Simulation summary

| Crystal | Symmetry | Theory | Remark | Volume [Å³/atom] | lab value |
|---|---|---|---|---|---|
| ordered Hf0.6Ti0.4N | I4/mmm, tetragonal | r2SCAN+SOC | - | 11 | - |
| W3GaAl3Ge2 | C2 | PBEsol | - | 15 | - |
| ordered Al2Se1.5S1.5 | Cm, monoclinic | rVV10 | - | 22 | - |
| Li6AsSb | P-6m2 | PBEsol | - | 18 | - |
| YLuCu4O8 | I-4, tetragonal | r2SCAN | - | 11 | - |
| Ta6W5Co | Immm | r2SCAN+rVV10 | - | 16 | - |
| Pd4Cu5 | Immm, orthorhombic | MEAM (force field) | - | 13 | - |
| CaTaNbRu3 | I4/mmm, tetragonal | r2SCAN+SOC | - | 17 | - |
| Mg4MnCd3S4Te4 | Cm | HSE06 | - | 28 | - |
| Ga2Al3BAs6 | Cm, monoclinic | r2SCAN | - | 21 | - |
| LaLuW3O12 | Cc | r2SCAN | - | 14 | - |
| FrCs3CuBr3 | Amm2, orthorhombic | PBEsol | - | 47 | - |
| ordered Mg0.75Zn0.25Te | Cm, monoclinic | MACE-MPA-0 (machine-learned potential) | - | 33 | - |
| AgZnGa | P3m1, trigonal | LDA | - | 15 | - |
| YPt2GaSi | P4/nmm, tetragonal | PET-OMAD-S (machine-learned potential) | - | 17 | - |
| V10CuAu | C2/m, monoclinic | HISS+SOC | - | 13 | - |
| KInS | Cmcm | r2SCAN | - | 30 | - |
| thallium gallium diselenide (TlGaSe2) | I4/mcm, tetragonal | PBEsol | - | 25 | volume = 26.01 Å³/atom (diffraction) |
| CaRuB | P4/nmm | r2SCAN | - | 21 | - |
| ordered Ba0.5Sr0.5Al | Cmcm, orthorhombic | MACE-MPA-0 (machine-learned potential) | - | 39 | - |
| SrRh2Ga2 | P4/nmm, tetragonal | r2SCAN | - | 19 | - |
| Mg2Zn5Hg3S6Se4 | C2 | r2SCAN | - | 23 | - |
| ScCuSe2 | P-3m1, trigonal | MACE-MPA-0 (machine-learned potential) | - | 20 | - |
| ordered SnMgS1.5Te0.5 | P4mm, tetragonal | PET-OMat-S (machine-learned potential) | - | 26 | - |
| SrHSBr | P63mc | PET-OMAD-S (machine-learned potential) | - | 27 | - |
| ordered Hg0.75Zn0.25S | Cm, monoclinic | MACE-MPA-0 (machine-learned potential) | - | 25 | - |
| V2Al2B | Amm2, orthorhombic | PET-MAD-S 1.6 (machine-learned potential) | - | 13 | - |
| Hf2PdSi2 | Immm, orthorhombic | PBEsol | - | 16 | - |
| Si4C | R-3m, rhombohedral | PBEsol | - | 16 | - |
| Hf2Ti4In2C | I4/mmm, tetragonal | PET-OMAD-S (machine-learned potential) | doubtful: it relaxed to a cell whose proportions differ from the given one's by over 8% | 17 | - |
| Ir2CuPd | F222 | HSE06 | - | 14 | - |
| Ba3Al2GeSi | Imm2, orthorhombic | r2SCAN | - | 32 | - |